Simulation summary

At the r2SCAN level, trigonal CdSiCS (space group P3m1) (uniaxial strain ∥ [0001]: -1%) shows a hole mass (harmonic mean over directions) of 0.502 m_e. At the MACE-MPA-0+D3(BJ) (machine-learned potential) level, rhombohedral B2AsSb (space group R3m) shows a volume of 15.8 Å³ per atom. At the PBE+U level, Cs2MnSn3O9 (space group P63/mmc) shows a formation energy of -1.90 eV per atom. According to MACE-MPA-0 (machine-learned potential), tetragonal KScZr2O6 (space group I-42m) has a formation energy of -3.14 eV per atom. At the r2SCAN level, rhombohedral CoNi2Cu2 (space group R3m) (+1.5% (0001) biaxial strain) shows a magnetic moment of 0.59 μB per atom. At the PBE level, rhombohedral ordered InGa0.5Al0.5O3 (space group R3) (+0.8% (0001) biaxial strain) shows an electron effective mass of 0.20 electron masses. At the r2SCAN level, tetragonal TiMoN (space group I-4m2) (+0.8% (001) biaxial strain) shows a computed band gap of 0.00 eV. At the PBE level, ZnO (zinc(II) oxide) (-0.75% (0001) biaxial strain) shows a strain normal to the (0001) plane of 0.721 %. At the PBEsol level, orthorhombic Na3ScAs2 (space group Cmmm) (remark: without LO-TO splitting) shows a highest zone-center phonon of 244 cm⁻¹. At the LDA level, orthorhombic ordered PdGe0.5Si0.5 (space group Pmn2_1) (+2% (100) biaxial strain) shows a density of states within about 0.2 eV of the Fermi level of 0.264 states/eV per atom. According to PBEsol, monoclinic ordered Zr0.5Ti0.5Si2 (space group C2/m) (-0.8% (100) biaxial strain) has a volume of 15.0 Å³ per atom. According to PBE, hexagonal NiPd (space group P-6m2) has a formation energy of 0.10 eV per atom. At the r2SCAN level, monoclinic CaMn4O7 (space group C2/c) shows a largest spin moment on one atom of 3.850 μB. According to SevenNet-l3i5 (machine-learned potential), Fe6PtGe (space group P4/mmm) (remark: doubtful: it relaxed to a cell whose proportions differ from the given one's by over 8%) has a volume of 12.8 Å³ per atom. According to HSE06@PBE, cristobalite-type boron arsenate has a computed band gap of 6.50 eV. At the PBEsol level, trigonal InSbNAs (space group P3m1) shows a bulk modulus of 72 GPa. At the SevenNet-l3i5 (machine-learned potential) level, hexagonal LiIr2Tl (space group P6_3/mmc) (remark: without LO-TO splitting) shows a highest zone-center phonon of 408 cm⁻¹. According to r2SCAN, orthorhombic Tl2CoGe2O6 (space group C222_1) has a magnetic moment of 0.27 μB per atom. At the PBE+D4 level, monoclinic ordered Ga0.5Al0.5As0.875Sb0.125 (space group Pm) shows a hole mass (harmonic mean over directions) of 0.144 m_e. At the revPBE+D3(BJ) level, Au3Bi3In2Sn (space group P3m1) (+3% biaxial strain in the (0001) plane) shows a density of states within about 0.2 eV of the Fermi level of 0.464 states/eV per atom. According to r2SCAN, tetragonal LuBa2Cu3O6 (space group P4/mmm) has a volume of 14.5 Å³ per atom. In experiments on it, the volume is 14.55 Å³/atom (diffraction). According to MACE-MPA-0 (machine-learned potential), rhombohedral CdZrN2 (space group R-3m) (with the lattice vectors of SrZrN2) (remark: without LO-TO splitting) has a highest zone-center phonon of 491 cm⁻¹. According to r2SCAN, HfZrTi2O8 (space group Cm) (+1.12% shear strain between [010] and [100]) (remark: doubtful) has a hole mass (harmonic mean over directions) of 5.086 m_e. At the r2SCAN level, A-lanthana (-1.5% (11-20) biaxial strain) shows an electron effective mass of 1.25 electron masses. At the PBE+U level, CrTa2O7 (space group Cm) shows a formation energy of -2.91 eV per atom. At the r2SCAN level, orthorhombic HfPd (space group Cmcm) shows a computed band gap of 0.00 eV. According to LDA, Sc2InAlO6 (space group R3) (remark: doubtful: it includes the strain energy of another functional's geometry) has a formation energy of -3.30 eV per atom. According to PET-MAD-S 1.6+D3(BJ) (machine-learned potential), monoclinic ordered Sn0.5Ge0.5S0.5Se1.5 (space group Pm) has a lowest optical phonon at the zone centre (negative if imaginary) of 26.34 cm⁻¹. At the LDA level, MoAl3 (space group P4/mmm) (on the lattice of CoAl3) shows a density of states within about 0.2 eV of the Fermi level of 0.541 states/eV per atom and a mean Fermi velocity of 5.299 10⁵ m/s. According to HSE06, a sheet of SnSb2Te4 (-0.8% biaxial strain in its plane) (remark: doubtful: the step to a band edge, which was taken from another method's bands, may not hold here) has an ionization energy of 4.99 eV. According to HSE06@PBE, RbNbWO6 (space group Imma) (on the lattice of CsNbWO6) has a computed smallest direct gap of 4.656 eV. At the PBE level, rhombohedral NiHfO3 (space group R-3) shows an elastic constant C44 of 67.59 GPa, a largest spin moment on one atom of 1.572 μB, a Poisson's ratio (Hill average) of 0.321, a longitudinal speed of sound in a polycrystal of 5.481 km/s, a transverse speed of sound in a polycrystal of 2.816 km/s and an elastic Debye temperature of 415.7 K.